DFT results

Calculations on sulvanite Cu₃VS₄ (P4̄3m) with optB88-vdW yield a volume of 20 Å³ per atom. Experiment gives it a volume of 19.59 Å³/atom (diffraction).
With RPBE, we obtain for rutile ferrous fluoride (P4₂/mnm) an elastic constant C33 of 123 GPa, an elastic constant C44 of 29.4 GPa and an elastic constant C66 of 60.7 GPa. As measured, it has a C33 of 173.2 GPa (298 K).
Calculations on vanadyl molybdate (VMoO₅) (P4/n) with vdW-DF2 yield a lattice constant a of 6.751 Å and a lattice constant c of 4.531 Å. In experiments on it, a = 6.608 Å.
Calculations on half-Heusler LuPtBi (F4̄3m) with revPBE yield a lattice constant a of 6.721 Å. As measured, LuPtBi (F-43m) has a = 6.58 Å (half-Heusler (MgAgAs type), single crystal, X-ray diffraction).
With optB86b-vdW, we obtain for rock-salt sodium fluoride (Fm3̄m) (remark: without LO-TO splitting) a highest zone-center phonon of 248 cm⁻¹. Measurements on NaF (Fm-3m) find a highest zone-centre phonon of 250.5 cm⁻¹.
With RPBE, we obtain for L12 CrPt3 (Pm-3m) a magnetic moment of 0.7 μB per atom. In experiments on it, the net moment is 0.63 μB/atom (from the magnetisation, on an annealed alloy).
With DFT (LDA), we obtain for C40 NbSi2 (P6222) a volume of 14 Å³ per atom. As measured, it has a volume of 14.60 Å³/atom (diffraction).
With B3LYP, we obtain for carlinite (thallous sulfide) a volume of 40 Å³ per atom. As measured, it has a volume of 28.71 Å³/atom (diffraction).
Calculations on alpha-tungsten hexachloride with PET-OMat (a learned potential that was trained on PBE), at its own relaxed structure and not DFT's yield a volume of 34 Å³ per atom. In the lab, it shows a volume of 25.50 Å³/atom (diffraction).
Calculations on rock-salt europium monosulfide with r2SCANh yield an isotropic shear modulus of 38.9 GPa, an isotropic Young's modulus of 93.4 GPa, an isotropic Poisson's ratio of 0.201, an elastic constant C11 of 131 GPa, an elastic constant C12 of 12.4 GPa and an elastic constant C13 of 12.4 GPa. In the lab, it shows a C11 of 130 GPa (ultrasonic velocity) and a C12 of 11 GPa (cubic, 77 K).
Calculations on ferroelectric lithium tantalate (R3c) with DFT-r2SCAN yield a computed least direct gap of 4.39 eV. As measured, it has a smallest direct gap of 4.9 eV (298 K).
With rVV10, we obtain for lithium hydroxide (LiOH) (P4/nmm) a volume of 9 Å³ per atom. Experimentally, LiOH (P4/nmm) has a volume of 9.08 Å³/atom (diffraction).
Calculations on barium zinc fluoride (BaZnF₄) (Cmc2₁) with HSE06+D3 yield an elastic constant C33 of 85.2 GPa, an elastic constant C44 of 19.6 GPa and an elastic constant C66 of 29.6 GPa.
Calculations on rutile TiO2 (P42/mnm) (on the r2SCAN structure) with DD-r2SCANH yield a computed least direct gap of 3.45 eV. When it is measured, the smallest direct gap is 3.2 eV (rutile).
With HSE06+D3, we obtain for chalcopyrite copper iron sulfide (remark: D3 may have made this false; in its own antiferromagnetic order) a magnetic moment of 0.0 μB per atom.
With RPBE, we obtain for Ce₇Ni₃ (P6₃mc) a formation energy of -0.2 eV per atom.